orthorhombic Hf1 Pt1 (space group Pmma) by HSE06 -> frequency of the lowest Γ-point optical mode (negative values denote imaginary frequencies) 28.10 cm⁻¹
chalcopyrite AgInS2 (space group I-42d) by B3LYP -> mean atomic volume 26.1 Å3/atom [lab value: volume = 24.16 Å³/atom (diffraction)]